Calculated properties

Formula & Symmetry & Functional & Theoretical bandgap [eV] & lab value \\
\hline
Al2Si2O7 & C2/c & HSE06 & 7.19 & - \\
triclinic PdSCl2 & P-1 & HSE06 & 2.55 & - \\
orthorhombic CuAlF5 & Immm & HSE06 & 4.76 & - \\
Np2Zr2O5Se2 & I4/mmm & HSE06 & 1.56 & - \\
monoclinic NpH2Cl8 & C2/m & HSE06 & 2.36 & - \\
trigonal Tl2OsF6 & P-3m1 & HSE06 & 2.21 & - \\
cubic Ce3Sn & Pm-3m & r²SCAN & 0.00 & band gap 0 eV (a metal, no gap) \\
monoclinic Zr3CTe3 & P21/m & HSE06 & 0.00 & - \\